DFT results

orthorhombic AgCu$_{3}$(110) (Imma, No. 74) (thickness t = 7.9 Å) was studied in GGA-PBEsol, where its E$_{surf}$ equals 1.64 J m-2.

Within LDA, the (100) surface of MgCd2Hg2S5 (I-4m2) (4.1 Å film) is found to have an ionization energy of 5.90 eV.

In the lab, Au2V (Cmcm) shows a = 8.482, b = 4.81, c = 4.684 Å (diffraction, on the paper's own axes). orthorhombic Au$_{2}$V (Cmcm, No. 63) was studied in GGA-PBEsol, where its unit-cell edge length b equals 4.788 Å, its c equals 4.731 Å, its D$_{calc}$ equals 15.32 g/cc, its average nearest-neighbour interatomic distance equals 2.747 Å and its mean Au–neighbor distance (10 nearest neighbors) equals 2.801 Å.

KCaSbI6 (P312) was studied in AM05, where its CBM effective mass equals 1.35 m_0.